Experiment gives V2O5 (Pmmn) a smallest direct gap of 2.3 eV (powder, diffuse reflectance). r2SCAN+D4 gives V2O5 (C2/m) a calculated min. direct gap of 2.71 eV. DFT-HSE06 predicts that hexagonal Ga5O7(OH) (P63mc, #186) has a calculated min. direct gap of 4.36 eV and a calculated E_g^SOC of 4.36 eV. DFT-r2SCAN predicts that tetragonal LiPd2GaSe4 (P4/nmm, #129) has a calculated min. direct gap of 1.04 eV and a calculated E_g^SOC of 0.73 eV. r2SCANh predicts that AgBO2 (Cc) has a calculated min. direct gap of 2.52 eV, a calculated E_g^SOC of 2.44 eV, a density of 4.30 g cm⁻³ and an E_compound − E_competing phases of 65 meV/atom. DFT-HSE06 gives orthorhombic Ca2BeP2 (Ibam, #72) a calculated min. direct gap of 1.79 eV. DFT-HSE06 predicts that tetragonal CdSb2 (I4122, #98) has a calculated min. direct gap of 0.75 eV. DFT-HSE06 predicts that B2O3 (Cmcm) has a calculated min. direct gap of 7.64 eV. DFT-HSE06 gives Ca2Hg3CdO6 (P63/mcm) a calculated min. direct gap of 3.41 eV. PBE0 predicts that Cs2TeO4 (Pnma) has a calculated min. direct gap of 5.66 eV, a calculated E_g^SOC of 5.66 eV and a density of 4.36 g cm⁻³. DFT-HSE06 predicts that Bi3O4I (P2/c) has a calculated min. direct gap of 3.28 eV and a calculated E_g^SOC of 2.71 eV. DFT-HSE06 gives Na2In2SiSe6 (Cc) a calculated min. direct gap of 2.68 eV and a calculated E_g^SOC of 2.61 eV. r2SCAN+rVV10 predicts that tetragonal silicon ditelluride (SiTe2) (I-42d, #122) (NSP calculation) has a calculated min. direct gap of 1.72 eV. DFT-HSE06 predicts that monoclinic Ba2CeYTi2N6 (Cc, #9) has a calculated min. direct gap of 2.07 eV and a calculated E_g^SOC of 2.05 eV. DFT-HSE06 gives orthorhombic hafnium disulphide (HfS2) (Ibam, #72) a calculated min. direct gap of 2.02 eV. DFT-HSE06 predicts that tetragonal Ba2CaIn2O6 (I4/mmm, #139) has a calculated min. direct gap of 3.17 eV, a calculated E_g^SOC of 2.33 eV, a density of 6.07 g cm⁻³ and an E_compound − E_competing phases of 42 meV/atom. Experiment gives ZnSnP2 (I-42d) a band gap of 1.45 eV (chalcopyrite, 300 K, direct, undoped). DFT-HSE06 gives chalcopyrite zinc tin phosphide (I-42d, #122) a calculated min. direct gap of 1.73 eV. DFT-HSE06 gives monoclinic TlCa4GdTh3Br23 (Pm, #6) a calculated min. direct gap of 1.30 eV. Experimentally, ZnTe0.5Se0.5 (alloy, F-43m) has a band gap of 2.3 eV and a band gap of 2.12 eV. DFT-HSE06 gives tetragonal ordered ZnTe0.5Se0.5 (I-42d, #122) a calculated min. direct gap of 2.29 eV and a calculated E_g^SOC of 2.08 eV. DFT-r2SCAN gives monoclinic K2Ba5Nb8O26 (Cm, #8) a calculated min. direct gap of 2.70 eV. DFT-HSE06 predicts that rhombohedral BiBS3 (R-3, #148) has a calculated min. direct gap of 1.90 eV and a calculated E_g^SOC of 1.30 eV. In experiments on TlInSe2 (I4/mcm), the smallest direct gap is 1.36 eV (TlSe type, single crystal, forbidden direct transition fit, optical absorption) and the band gap is 1.22 eV (single crystal, 300 K, indirect). DFT-HSE06 predicts that tetragonal thallium indium diselenide (I4/mcm, #140) has a calculated min. direct gap of 1.21 eV and a calculated E_g^SOC of 1.00 eV. DFT-HSE06 gives AlVO4 (P3121) a calculated min. direct gap of 5.25 eV. Measurements on CdSb2O6 (P-31m) find an optical gap of 3.48 eV (at an unstated temperature, from a diffuse-reflectance Tauc plot, on a powder). DFT-HSE06 gives orthorhombic CdSb2O6 (Pnma, #62) a calculated min. direct gap of 3.14 eV and a calculated E_g^SOC of 3.07 eV. DFT-HSE06 predicts that orthorhombic AgAuInGaO4 (Pmma, #51) has a calculated min. direct gap of 2.01 eV, a calculated E_g^SOC of 1.32 eV, a density of 8.56 g cm⁻³ and an E_compound − E_competing phases of 22 meV/atom.